Calculated properties

Within DD-r2SCANH, an iridium-for-magnesium substitution (Ir$_{Mg}$) in orthorhombic MgCu$_2$SiS$_4$ [Pmn2$_1$, no. 31] (1 in 4) is found to have a theoretical largest gap near E$_F$ of 1.399 eV, a theoretical occupied-unoccupied gap of 1.399 eV, a total magnetic moment per cell of 1 μB and a maximum atom-resolved spin moment of 0.581 μB. Experiment gives undoped MgCu2SiS4 (Pmn21) a band gap of 3.2 eV (powder, UV/Vis/NIR diffuse reflectance).

Within DFT-LDA, a gold-for-aluminum substitution (Au$_{Al}$) in zincblende AlSb (1 in 27) (remark: doubtful: the moment doesn't fit the electron count, so bands are partly filled on this k-mesh) is found to have a theoretical largest gap near E$_F$ of 0.898 eV and a theoretical occupied-unoccupied gap of 0.000 eV. Experimentally, undoped AlSb (zincblende, F-43m) has a band gap of 1.63 eV.

A neutral sulfur monovacancy (V$_{S}$) (site 1 of 5) in monoclinic Mg$_2$Zn$_4$S$_5$Se [Cm, no. 8] (36-atom cell) was studied in HSE06 hybrid DFT, where its theoretical largest gap near E$_F$ equals 2.888 eV and its theoretical occupied-unoccupied gap equals 2.888 eV.

Zr substituting for Cd in Cu2CdSiS4 [Pmn21] (1 in 4) was studied in GW (G0W0 from r2SCAN), where its theoretical largest gap near E$_F$ equals 1.481 eV. Experimentally, undoped Cu2CdSiS4 (Pmn21) has an optical gap of 2.52 eV (at an unstated temperature, by diffuse reflectance spectroscopy).

A bromine-for-chlorine substitution (Br$_{Cl}$) in rhombohedral Na$_3$InCl$_6$ [R$\bar{3}$, no. 148] (1 in 18) was studied in rMS-RPBEl, where its theoretical largest gap near E$_F$ equals 3.943 eV and its theoretical occupied-unoccupied gap equals 3.943 eV.

Rb4AuICl2 [P2/m] was studied in PBE0, where its theoretical largest gap near E$_F$ equals 4.494 eV and its theoretical occupied-unoccupied gap equals 4.494 eV.

Within r2SCAN meta-GGA, a gold-for-germanium substitution (Au$_{Ge}$) in monoclinic Sr$_2$GeO$_4$ [P2$_1$/c, no. 14] (1 in 4) is found to have a theoretical largest gap near E$_F$ of 1.771 eV and a theoretical occupied-unoccupied gap of 0.414 eV.

Within DFT-LDA, neutral scandium on the lanthanum site (Sc$_{La}$) (site 2 of 2) in orthorhombic La$_3$ScO$_6$ [Amm2, no. 38] (30-atom cell) is found to have a theoretical largest gap near E$_F$ of 3.327 eV and a theoretical occupied-unoccupied gap of 3.327 eV.

Within HSE06 hybrid DFT, monoclinic ordered Cs$_{0.75}$Na$_{0.25}$Pb [P2$_1$/m, no. 11] is found to have a theoretical largest gap near E$_F$ of 0.931 eV and a theoretical occupied-unoccupied gap of 0.931 eV.

Within GW (G0W0 from r2SCAN), tetragonal Na$_2$H$_4$AlO$_4$Cl [P4/nmm, no. 129] is found to have a theoretical largest gap near E$_F$ of 7.761 eV and a theoretical occupied-unoccupied gap of 7.761 eV.

Within SCAN+rVV10, a neutral Te vacancy (next to 3 Mg and 1 Zn) in MgZn4S3Te2 [Cm] (30-atom cell) is found to have a theoretical largest gap near E$_F$ of 0.325 eV and a theoretical occupied-unoccupied gap of 0.325 eV.

Within SCAN, a neutral sulfur monovacancy (V$_{S}$) (site 3 of 4) in monoclinic PbSnS$_2$ [C2/m, no. 12] (48-atom cell) (remark: doubtful: the cells may differ in a second way, such as a distortion that only some of them made, so their differences needn't come from the stated change) is found to have a theoretical largest gap near E$_F$ of 0.367 eV and a theoretical occupied-unoccupied gap of 0.367 eV. As measured, undoped PbSnS2 (Pnma) has an optical gap of 1.05 eV.

A selenium-for-tellurium substitution (Se$_{Te}$) (site 1 of 6) in monoclinic HgZn$_2$Te$_3$ [Cm, no. 8] (1 in 18) was studied in HSE06 hybrid DFT, where its theoretical largest gap near E$_F$ equals 1.257 eV and its theoretical occupied-unoccupied gap equals 1.257 eV.

orthorhombic MgSn$_2$O$_5$ [Cmc2$_1$, no. 36] was studied in r2SCAN meta-GGA, where its theoretical largest gap near E$_F$ equals 2.678 eV and its theoretical occupied-unoccupied gap equals 2.678 eV.

hexagonal KZnP [P6$_3$/mmc, no. 194] was studied in r2SCAN+rVV10, where its theoretical largest gap near E$_F$ equals 1.353 eV and its theoretical occupied-unoccupied gap equals 1.353 eV.

An arsenic-for-germanium substitution (As$_{Ge}$) in tetragonal Ti$_2$PtNiGe$_2$ [P$\bar{4}$m2, no. 115] (1 in 8) was studied in AM05, where its theoretical largest gap near E$_F$ equals 0.350 eV and its theoretical occupied-unoccupied gap equals 0.000 eV.

Within LAK, a neutral sulfur interstitial (S$_{i}$) in trigonal Pb$_3$Sn$_3$SSe$_5$ [P3m1, no. 156] (36-atom cell) is found to have a theoretical largest gap near E$_F$ of 0.752 eV and a theoretical occupied-unoccupied gap of 0.752 eV.

Within HISS, a sodium-for-lithium substitution (Na$_{Li}$) in orthorhombic K$_2$LiSb [Cmcm, no. 63] (1 in 8) is found to have a theoretical largest gap near E$_F$ of 1.409 eV and a theoretical occupied-unoccupied gap of 1.409 eV.

Cu3PSe4 [I-42m] was studied in HISS, where its theoretical largest gap near E$_F$ equals 1.862 eV and its theoretical occupied-unoccupied gap equals 1.862 eV. In experiments on Cu3PSe4 (Pmn21), the band gap is 1.35 eV (optical band gap).

A neutral selenium monovacancy (V$_{Se}$) (site 4 of 4) in triclinic Hf$_3$ZrS$_2$Se$_6$ [P1, no. 1] (36-atom cell) was studied in HSE06+D3(BJ), where its theoretical largest gap near E$_F$ equals 1.457 eV and its theoretical occupied-unoccupied gap equals 0.000 eV.

Within HISS, a neutral O vacancy (2-fold site) in CuTi2O5 [C2/c] (32-atom cell) is found to have a theoretical largest gap near E$_F$ of 1.751 eV, a theoretical occupied-unoccupied gap of 1.751 eV, a total magnetic moment per cell of 0.000 μB and a maximum atom-resolved spin moment of 0.801 μB.

monoclinic Zr$_6$Si$_2$O$_{15}$F [Cm, no. 8] (far pair) was studied in HSE06 hybrid DFT (remark: doubtful: the cells may differ in a second way, such as a distortion that only some of them made, so their differences needn't come from the stated change), where its theoretical largest gap near E$_F$ equals 4.220 eV and its theoretical occupied-unoccupied gap equals 1.034 eV.

Mg2CdHgSe4 [P1] was studied in HSE06 hybrid DFT, where its theoretical largest gap near E$_F$ equals 1.856 eV and its theoretical occupied-unoccupied gap equals 1.856 eV.

ferroelectric LiNbO$_3$ was studied in GW (G0W0 from r2SCAN), where its theoretical largest gap near E$_F$ equals 5.321 eV and its theoretical occupied-unoccupied gap equals 5.321 eV. Experimentally, LiNbO3 (R3c) has a band gap of 4.0 eV (approximate).

Within GW (G0W0 from r2SCAN), MoO4P [Cmcm] (remark: not the ground state) is found to have a theoretical largest gap near E$_F$ of 2.858 eV and a theoretical occupied-unoccupied gap of 2.858 eV.

Within HISS, orthorhombic ordered K$_{0.6}$Na$_{0.4}$I [Immm, no. 71] is found to have a theoretical largest gap near E$_F$ of 5.096 eV and a theoretical occupied-unoccupied gap of 5.096 eV.

Neutral cadmium on the zinc site (Cd$_{Zn}$) in rhombohedral CdZn$_3$S$_3$Te [R3m, no. 160] (32-atom cell) was studied in AK13, where its theoretical largest gap near E$_F$ equals 2.426 eV and its theoretical occupied-unoccupied gap equals 2.426 eV.

Within DFT (PBEsol), a tungsten-for-gallium substitution (W$_{Ga}$) in zincblende GaN [F$\bar{4}$3m, no. 216] (1 in 16) (remark: doubtful: the moment doesn't fit the electron count, so bands are partly filled on this k-mesh) is found to have a theoretical largest gap near E$_F$ of 1.774 eV and a theoretical occupied-unoccupied gap of 0.000 eV. Measurements on undoped GaN (zincblende, F-43m) find a band gap of 3.28 eV.

A tantalum-for-niobium substitution (Ta$_{Nb}$) in palmierite-type Ba$_3$Nb$_2$O$_8$ [R$\bar{3}$m, no. 166] (1 in 4) was studied in HSE06 hybrid DFT, where its theoretical largest gap near E$_F$ equals 6.140 eV and its theoretical occupied-unoccupied gap equals 6.140 eV.

rhombohedral Ga$_5$Al$_2$Sb$_7$ [R3m, no. 160] was studied in PBEsol+D3(BJ), where its theoretical largest gap near E$_F$ equals 0.246 eV and its theoretical occupied-unoccupied gap equals 0.246 eV.

Ge substituting for P (site 2 of 2) in BaH2SiP4O14 [P-1] (1 in 8) was studied in HSE06 hybrid DFT, where its theoretical largest gap near E$_F$ equals 5.075 eV, its theoretical occupied-unoccupied gap equals 2.098 eV, its total magnetic moment per cell equals 1 μB and its maximum atom-resolved spin moment equals 0.797 μB.

Within HSE06 hybrid DFT, a neutral oxygen monovacancy (V$_{O}$) (site 1 of 3) in Sr$_2$MnGe$_2$O$_7$ melilite (48-atom cell) is found to have a theoretical largest gap near E$_F$ of 3.533 eV, a theoretical occupied-unoccupied gap of 3.533 eV, a total magnetic moment per cell of 20 μB and a maximum atom-resolved spin moment of 4.265 μB. Experiment gives undoped Sr2MnGe2O7 (P-421m) a band gap of 3.5 eV (powder, diffuse reflectance).